Simulation summary

Crystal; Space group; Case; Method; Remark; Result; lab value
ordered Ta0.25Nb0.75W0.75Mo0.25; R3m, #160; neutral Nb_W (next to 1 Mo, 4 Nb, 3 Ta and 6 W), 32 atoms/cell; HSE06; -; density of states within about 0.4 eV of the Fermi level 0.682 states/eV per atom; -
Mg4RuRhIrAu; P2/m, #10; -; PET-OMAD-S (machine-learned potential); -; bulk modulus 125 GPa; -
PtPdSi; Pnma, #62; Au_Pd, 1 out of 8; PBEsol; -; density of states within about 0.4 eV of the Fermi level 0.174 states/eV per atom; -
EuHg; Pm-3m, #221; (110) surface plane, 13.4 Å thin film; r2SCAN; -; work function 2.94 eV; -
ordered W0.25Mo0.75Se0.75Te1.25; P3m1, #156; Sb_Se (site 2 of 3), 1 out of 9; PBEsol; doubtful: it includes the strain energy of another functional's geometry; substitution energy 1.52 eV; -
YCoAl2; -; (001)-cut slab, ~14 Å thick, outermost Al replaced by Ga; PBEsol; -; "mean distance to the nearest neighbour 2.483 Å; height between the outermost atoms 12.85 Å; distance from a replaced site to the nearest atom of the rest of the film 2.363 Å"; -
MgYAlGe2; P3m1; -; LDA; -; density of states within about 0.4 eV of the Fermi level 0.179 states/eV per atom; -
BaTeS3; Pnma, #62; (001) surface plane, 22.0 Å thin film; HSE06; -; electron affinity 2.55 eV; -
CaAl2O4; P21/m; Pb substituting for Al (site 1 of 2), 1 in 8; r2SCAN; -; substitution energy 8.30 eV; -
Cu3AgCd2Si2S4Te4; C2, #5; -; PET-OMAD-S+D3(BJ) (machine-learned potential); -; formation energy -0.26 eV/atom; -
Ca2Ag4ZnGa3; P-4m2, #115; neutral V_Ca, 30 atoms/cell; HISS; -; density of states within about 0.4 eV of the Fermi level 0.378 states/eV per atom; -
Zr3Au2In; P4/mmm, #123; -; r2SCAN; -; density of states within about 0.2 eV of the Fermi level 0.851 states/eV per atom; -
Mg2MnCl6; C2/m, #12; two-dimensional crystal, 2 monolayers; HSE06; -; magnetic moment 0.56 μB/atom; -
Y2RhAl4Ge2; I4/mmm, #139; (100) surface plane, 8.3 Å thin film; PBEsol; -; density of states within about 0.2 eV of the Fermi level 0.525 states/eV per atom; -
body-centered tetragonal Ga; -; (101) surface plane, 9.5 Å thin film; r2SCAN; -; work function 4.05 eV; Ga (Cmce): work function = 4.2 eV
Ag2ZnSnS4; I-42m; Ti substituting for Sn, 1 in 4; LDA; -; substitution energy -2.50 eV; -
Ti2PtAl3; Imma, #74; neutral O_i, 24 atoms/cell; WC; -; density of states within about 0.4 eV of the Fermi level 0.653 states/eV per atom; -
SrGa2S4; I422, #97; -; r2SCAN; -; theoretical band gap 3.14 eV; SrGa2S4 (orthorhombic, Fddd): band gap = 4.4 eV
β-KP2SbSe6; -; Ca_K, 1 out of 4; PET-OMat-S (machine-learned potential); -; substitution energy -1.10 eV; -
Zr3Nb3Pt2; R32, #155; -; PET-OMAD-S (machine-learned potential); -; formation energy -0.51 eV/atom; -
ordered In0.5Ga0.5Se0.625Te0.375; Pm, #6; As_Te (site 3 of 3), 1 out of 6; r2SCAN+rVV10; -; "theoretical widest gap near the Fermi level 0.586 eV; theoretical gap between filled and empty levels 0.000 eV"; -
gamma-TiAl; P4/mmm, #123; Co_Al, 1 out of 16; LDA; -; "density of states within about 0.4 eV of the Fermi level 0.938 states/eV per atom; net spin moment of the cell 0.002 μB; largest spin moment on one atom 0.001 μB"; -
MnPbTeO6; P312, #149; (11-20) surface plane, 7.7 Å thin film; PBEsol; not the ground state; electron affinity 5.60 eV; -
Hg2NBr; P6_3/mmc, #194; -; HSE06; -; "theoretical widest gap near the Fermi level 2.063 eV; theoretical gap between filled and empty levels 2.063 eV"; -